{"formula": "Ga4N2AsSb", "sg": "No. 115", "xc": "MS-B86bl", "volume [Å³/atom]": 18}
{"formula": "Fe5Al3", "sg": "No. 229", "case": "+2% (001) biaxial strain, out-of-plane dimension fixed", "xc": "r2SCAN meta-GGA", "density of states within about 0.2 eV of the Fermi level [states/eV per atom]": 0.668, "spin polarisation near the Fermi level [%]": -49.63, "largest spin moment on one atom [μB]": 2.839}
{"formula": "K2PdS2", "sg": "No. 55", "xc": "DFT-LDA", "volume [Å³/atom]": 23}
{"formula": "HfZr2PtAu2Al3", "sg": "No. 38", "xc": "DFT (PBEsol)", "reflectance at 589 nm [%]": 51.31, "refractive index at 589 nm": 3.357, "extinction coefficient at 589 nm": 2.932, "refractive index at 193 nm": 1.756, "extinction coefficient at 193 nm": 2.232}
{"formula": "Cu5Sn", "sg": "No. 155", "xc": "r2SCAN meta-GGA", "lattice constant a [Å]": 4.598, "lattice constant c [Å]": 12.95, "density [g/cm³]": 9.167, "mean distance to the nearest neighbour [Å]": 2.606, "shortest distance from Cu to its first shell of neighbours [Å]": 2.571, "longest distance from Cu to its first shell of neighbours [Å]": 2.698}
{"formula": "CaZrO3", "sg": "R-3c", "xc": "HSE06 hybrid DFT", "theoretical band gap [eV]": 5.6}
{"formula": "K2NaGeOF5", "sg": "No. 107", "xc": "r2SCAN meta-GGA", "theoretical band gap [eV]": 4.2}
{"formula": "C6H5FN2", "sg": "No. 2", "case": "6 GPa", "xc": "r2SCAN+D3(BJ)", "volume [Å³/atom]": 8}
{"formula": "MgHg3STe3", "sg": "R3m", "xc": "DFT (PBEsol)", "formation energy [eV/atom]": -0.3}
{"formula": "IrRhIn4", "sg": "P4/mmm", "xc": "PET-OMAD-S (machine-learned potential)", "remark": "without LO-TO splitting", "highest zone-center phonon frequency [cm-1]": 179}
{"formula": "GdF3", "sg": "No. 194", "xc": "PBEsol+U+D3(BJ)-ATM", "net magnetic moment [μB/atom]": 1.8, "lab value": "GdF3 (Pnma): saturation moment per atom 1.75 μB (powder, 2 K, VSM magnetometry)"}
{"formula": "NaTiSe4", "sg": "No. 14", "case": "biaxial ε∥ = +2%, (010) plane", "xc": "HSE06 hybrid DFT", "theoretical smallest direct gap [eV]": 1.850, "energy relative to the unstrained cell [meV/atom]": 3.276, "mean in-plane stress, positive in tension [GPa]": 1.018}
{"formula": "Sr2CuPd3P4", "sg": "No. 115", "case": "biaxial ε∥ = -1.5%, (001) plane", "xc": "PBEsol+DMFT", "largest lasting moment of a d shell in the paramagnet [μB]": 0.021, "largest instantaneous moment of a d shell [μB]": 0.791, "mass enhancement of the quasiparticles": 1.016}
{"formula": "RbTmO2", "sg": "No. 166", "xc": "DFT (PBEsol)", "lattice constant a [Å]": 3.425, "lattice constant c [Å]": 19.20, "density [g/cm³]": 7.314, "mean distance to the nearest neighbour [Å]": 2.422, "lab value": "a = 3.44, c = 19.4 Å (diffraction)"}
{"formula": "CaGdPTe", "sg": "No. 160", "xc": "HSE06 hybrid DFT", "hole mass (harmonic mean over directions) [m_e]": 0.253, "largest spin moment on one atom [μB]": 6.887}
{"formula": "AgInSe2", "sg": "No. 84", "xc": "AM05", "bulk modulus [GPa]": 6, "lab value": "AgInSe2 (chalcopyrite, I-42d): bulk modulus 42 GPa"}
{"formula": "Ti2IrRhCo2Al2", "sg": "No. 115", "xc": "DFT (PBEsol)", "density of states within about 0.2 eV of the Fermi level [states/eV per atom]": 0.514, "spin polarisation near the Fermi level [%]": 41.70, "largest spin moment on one atom [μB]": 0.857}
{"formula": "ReRu3", "sg": "No. 194", "xc": "DFT-LDA", "remark": "doubtful", "density of states within about 0.2 eV of the Fermi level [states/eV per atom]": 0.692}
{"formula": "Hg3AsI3", "sg": "Pm", "xc": "mBJ", "mean electron effective mass [m_e]": 0.12}
{"formula": "C18H14O2Se2", "sg": "P-1", "case": "at 2 GPa", "xc": "r2SCAN+D3(BJ)", "longest distance from Se to its first shell of neighbours [Å]": 1.872, "change in volume [%]": -11.05}
{"formula": "tetragonal CsO2", "sg": "I4/mmm", "case": "-1.2% biaxial strain in the (001) plane", "xc": "PET-OMat-S (machine-learned potential)", "remark": "without LO-TO splitting", "highest zone-center phonon frequency [cm-1]": 1159, "lab value": "unstrained CsO2 (I4/mmm): highest zone-centre phonon 1137 cm⁻¹ (300 K, Raman)"}
{"formula": "Mg2AgF5", "sg": "No. 63", "xc": "HSE06 hybrid DFT", "lattice constant a [Å]": 3.896, "lattice constant b [Å]": 10.32, "lattice constant c [Å]": 10.10, "density [g/cm³]": 4.114, "mean distance to the nearest neighbour [Å]": 2.040, "shortest distance from Ag to its first shell of neighbours [Å]": 2.417}
{"formula": "LiLuH4", "sg": "I41/a", "xc": "DFT (PBEsol)", "volume [Å³/atom]": 10}
{"formula": "RuAg2CuO4", "sg": "No. 10", "xc": "DFT (PBEsol)", "remark": "doubtful", "volume [Å³/atom]": 12}
{"formula": "Ta4TiVFe2", "sg": "No. 123", "xc": "MACE-MPA-0 (machine-learned potential)", "lowest optical phonon at the zone centre (negative if imaginary) [cm⁻¹]": 55.94}
{"formula": "RbLiHgTe2", "sg": "No. 119", "case": "constrained to the CsLiHgTe2 lattice", "xc": "PET-MAD-S 1.6 (machine-learned potential)", "elastic constant C44 [GPa]": 4.82, "Poisson's ratio (Hill average)": 0.274, "longitudinal speed of sound in a polycrystal [km/s]": 2.206, "transverse speed of sound in a polycrystal [km/s]": 1.231, "elastic Debye temperature [K]": 125.7}
{"formula": "C6H2B2Cl2Se4", "sg": "No. 2", "case": "2 GPa", "xc": "r2SCAN+D3(BJ)", "mean electron effective mass [m_e]": 1.07}
{"formula": "CsKCuBrCl6", "sg": "No. 131", "xc": "HSE06 hybrid DFT", "volume [Å³/atom]": 32}
{"formula": "Y3TiO", "sg": "No. 221", "case": "constrained to the Y3ZrO lattice", "xc": "LAK", "net magnetic moment [μB/atom]": 0.7}
{"formula": "MgSbF5", "sg": "No. 71", "xc": "PET-MAD-S 1.6 (machine-learned potential)", "bulk modulus [GPa]": 35}
{"formula": "TiSOCl6", "sg": "No. 2", "case": "2 GPa", "xc": "r2SCAN+D3(BJ)", "longest distance from Ti to its first shell of neighbours [Å]": 2.452, "change in volume [%]": -10.76}
{"formula": "Ba4NiTaO8", "sg": "No. 65", "xc": "B3PW91", "net magnetic moment [μB/atom]": 0.1}